rhombohedral Bi₂Se₃ (space group No. 166), +2.4% [112̄0] uniaxial strain | HSE06+D3(BJ) (remark: without LO-TO splitting) | highest-frequency Γ mode without LO–TO splitting 188 cm⁻¹ [measured: unstrained Bi2Se3 (rhombohedral tetradymite, R-3m): highest zone-centre phonon 178.2 cm⁻¹ (single crystal, 10 K, Raman scattering)]